Computed values

According to PBEsol, BaPdZn₂ (space group No. 166) (remark: without LO-TO splitting) has a highest zone-center phonon of 186 cm⁻¹.
According to MACE-MPA-0 (machine-learned potential), YRhAuCu (space group No. 47) (remark: without LO-TO splitting) has a highest zone-center phonon of 192 cm⁻¹.
According to r²SCAN, RbAgF2 (space group R-3m) (remark: without LO-TO splitting) has a highest zone-center phonon of 475 cm⁻¹.
At the MACE-MPA-0 (machine-learned potential) level, Sr₂In₂O₅ (space group No. 121) (remark: without LO-TO splitting) shows a highest zone-center phonon of 592 cm⁻¹.
According to HSE06, B20 PtAl (space group P213) (+1.6% biaxial strain in the (111) plane) (remark: without LO-TO splitting) has a highest zone-center phonon of 343 cm⁻¹.
According to PET-OMAD-S+D3(BJ) (machine-learned potential), kesterite-type Cu₂ZnSnSe₄ (remark: without LO-TO splitting) has a highest zone-center phonon of 232 cm⁻¹. Experimentally, it has a highest zone-centre phonon of 236 cm⁻¹ (powder, Raman).
At the PET-OMAD-S (machine-learned potential) level, AgLi₂AsS₄ (space group No. 121) (remark: without LO-TO splitting) shows a highest zone-center phonon of 402 cm⁻¹.
At the PBEsol level, Ta₂TiRh₉ (space group No. 164) (remark: without LO-TO splitting) shows a highest zone-center phonon of 263 cm⁻¹.
At the PET-OMAD-S (machine-learned potential) level, Ga₂AlBi₃ (space group No. 25) (remark: without LO-TO splitting) shows a highest zone-center phonon of 280 cm⁻¹.
According to r²SCAN, Fe3GaAl2 (space group P4/mmm) (-2.4% biaxial strain in the (001) plane) (remark: doubtful: it relaxed to a cell whose proportions differ from the given one's by over 8%; without LO-TO splitting) has a highest zone-center phonon of 382 cm⁻¹.
At the PET-MAD-S 1.6+D3(BJ) (machine-learned potential) level, BaLuO₂Cl (space group No. 99) (remark: without LO-TO splitting) shows a highest zone-center phonon of 455 cm⁻¹.
At the PBEsol level, Y₆SbAs₃Se₂ (space group No. 5) (remark: without LO-TO splitting) shows a highest zone-center phonon of 223 cm⁻¹.
At the PBEsol level, P3O4Br (space group P4/mmm) (remark: without LO-TO splitting) shows a highest zone-center phonon of 587 cm⁻¹.
According to HSE12s, TaGe₂ (space group No. 180) (remark: without LO-TO splitting) has a highest zone-center phonon of 258 cm⁻¹.
At the PBEsol level, In4GaSb5 (space group Imm2) (remark: without LO-TO splitting) shows a highest zone-center phonon of 201 cm⁻¹.
According to GFN1-xTB (tight binding), Ga2AlPAs2 (space group P3m1) (remark: without LO-TO splitting) has a highest zone-center phonon of 363 cm⁻¹.
According to SevenNet-l3i5 (machine-learned potential), Hf₄SnPbAs₆ (space group No. 121) (+0.8% isotropic strain within the (100) plane) (remark: without LO-TO splitting) has a highest zone-center phonon of 222 cm⁻¹.
According to r²SCAN, Al₂RuPd (space group No. 225) (at the lattice parameters of Hf₂RuPd) (remark: without LO-TO splitting) has a highest zone-center phonon of 181 cm⁻¹.
At the PBEsol level, Ba₂CdCu (space group No. 160) (remark: without LO-TO splitting) shows a highest zone-center phonon of 144 cm⁻¹.
According to HISS+SOC, HgZn₃SeTe₃ (space group No. 25) (remark: without LO-TO splitting) has a highest zone-center phonon of 198 cm⁻¹.
At the PBEsol level, Sr₂AuO₂Br (space group No. 166) (remark: without LO-TO splitting) shows a highest zone-center phonon of 597 cm⁻¹.
At the PBEsol level, Rb4Au4Se2TeS (space group Imm2) (remark: without LO-TO splitting) shows a highest zone-center phonon of 330 cm⁻¹.
At the optPBE-vdW level, TiRuNiZn (space group No. 47) (remark: without LO-TO splitting) shows a highest zone-center phonon of 258 cm⁻¹.
At the r²SCAN level, CsZnSb (space group No. 194) (remark: without LO-TO splitting) shows a highest zone-center phonon of 197 cm⁻¹.
At the r²SCAN level, Ni4N (space group Pm-3m) (-2.4% biaxial strain in the (001) plane, other dimensions held) (remark: without LO-TO splitting) shows a highest zone-center phonon of 656 cm⁻¹.
At the PBEsol level, Ti₂VSi₂ (space group No. 127) ([110] axis strained uniaxially by -1%) (remark: without LO-TO splitting) shows a highest zone-center phonon of 496 cm⁻¹.
According to PBEsol, Cs2P2SO5 (space group Imm2) (+1% biaxial strain in the (001) plane) (remark: without LO-TO splitting) has a highest zone-center phonon of 1221 cm⁻¹.
According to r²SCAN, CdHgS₂ (space group No. 160) (at p = 3 GPa) (remark: without LO-TO splitting) has a highest zone-center phonon of 311 cm⁻¹.
According to HSEsol, CoMn (space group No. 221) (remark: doubtful; without LO-TO splitting) has a highest zone-center phonon of 274 cm⁻¹.
According to PET-OMAD-S (machine-learned potential), InGa₂Al₂P₅ (space group No. 44) (remark: without LO-TO splitting) has a highest zone-center phonon of 438 cm⁻¹.
At the PBEsol level, BaCu2GeS4 (space group P3121) (+0.8% biaxial strain in the (0001) plane) (remark: without LO-TO splitting) shows a highest zone-center phonon of 380 cm⁻¹.
At the MACE-MPA-0 (machine-learned potential) level, WRu₅N₃ (space group No. 156) (remark: without LO-TO splitting) shows a highest zone-center phonon of 458 cm⁻¹.